Crystal; Space group; System; Functional; Remark; Result; expt.
ordered Zr0.5Ti0.5Se2; P2/m, no. 10; sheet, 1-layer-thick film; LDA; doubtful; density of states within about 0.2 eV of the Fermi energy 0.182 states/eV per atom; -
As1 Au1 Ga1 P1; R3m, no. 160; -; PBE; -; "lattice parameter a 3.881 angstrom; length of lattice vector c 20.75 angstrom; mass per unit volume 6.856 g/cm3; mean NN distance 2.425 angstrom; closest atom–atom distance 2.367 angstrom"; -
Cd1 Mo1 O6 Te1; P-421m, no. 113; sheet, 1-layer-thick film; PBE; doubtful: it includes the strain energy of another functional's geometry; E_form -1.42 eV atom⁻¹; -
Ge3 Se2 Sn1 Te2; Cm, no. 8; (010) slab, slab thickness = 4.1 Å; PBEsol; -; ionization potential 4.71 eV; -
Ca1 Ir3 O8 Sr1; R3m, no. 160; -; PBEsol; doubtful: the average over energy may be far from the value at the Fermi level itself, and can even change the other way; density of states within about 0.4 eV of the Fermi energy 0.470 states/eV per atom; -
zirconium(III) nitride; P63/mmc, no. 194; neutral V_N, Zr-rich environment, 36 atoms per supercell; r2SCAN; -; defect formation energy -0.16 eV; -
Br4 Hf2 N4 Ti1 Zr1; Fmm2, no. 42; sheet, 1-layer-thick film; SCAN; -; calculated smallest valence-to-conduction band gap at the same k-point 1.765 eV; -
GeSiO4; Pmn21; (100) surface, 4.2 Å film; PBE; -; ionization potential 7.15 eV; -
α-elemental iron; -; (111) slab, slab thickness = 5.6 Å; PBE+rVV10L; -; workfunction 4.09 eV; work function 4.81 eV ((111) face)
GeSi5N8; I-4; Bi substituting for Si (site 2 of 2), 1 in 20; LDA; -; "calculated largest gap near EF 1.996 eV; calculated HOMO-LUMO energy gap ΔEHL 0.182 eV"; -
CaPbZrTiO6; Pm; -; r2SCAN; -; reciprocal of the direction-averaged inverse hole effective mass 2.352 m0; -
LiGaS2; Pna21; (100) surface, 16.4 Å film; BLYP; doubtful: it includes the strain energy of another functional's geometry; surface energy 0.39 J/m²; -
Al2 As2 Ga1 P1; I-4m2, no. 119; -; r2SCAN; -; reciprocal of the direction-averaged inverse hole effective mass 0.243 m0; -
Ga2 Si1 Te1; P3m1, no. 156; (11-20) slab, slab thickness = 4.1 Å; HSE06+D3(BJ); -; calculated bandgap energy 2.00 eV; -
Mg1 O3 Sn2; P21/m, no. 11; (010) slab, slab thickness = 8.0 Å; PBEsol; -; CBM depth below vacuum 3.22 eV; -
NiAg; P-6m2; (11-20) surface, 5.4 Å film; r2SCAN; -; surface energy 1.22 J/m²; -
Ge1 Hf1 O8 Ti1 Zr1; I-4, no. 82; neutral Li_i, pure-element reservoirs, 24-atom supercell; PBE; doubtful: it includes the strain energy of another functional's geometry; defect formation energy 0.79 eV; -
plumbous bromide; P3m1, no. 156; sheet, 4-layer stack; HSE06@PBE; -; calculated bandgap energy 3.29 eV; bulk PbBr2 (Pnma): band gap 4.23 eV (from exciton spectrum)
Ta2Si; I4/mcm; (101) surface, 7.9 Å film; r2SCAN; -; workfunction 4.03 eV; -
Ge1 Li2 Pb1 S4; I-42m, no. 121; (100) slab, slab thickness = 16.2 Å; LAK; -; ionization potential 6.62 eV; -
MgO; Fm-3m; (001) surface, 4.2 Å film; r2SCAN; -; surface energy 1.10 J/m²; surface energy 1.2 J/m² ((001) face, extrapolated to 0 K, cleavage or contact angle)
Re2Ni4GaAl; C2/m; -; PBEsol; -; closest atom–atom distance 2.469 angstrom; -
ordered W0.5Mo0.5Al5; P312, no. 149; Zn_Al (site 4 of 5), sublattice concentration 1/40; PBEsol; -; ΔE_sub 0.37 eV; -
PdCrSb2; P-3m1; -; PBEsol; -; calculated bandgap energy 0.00 eV; -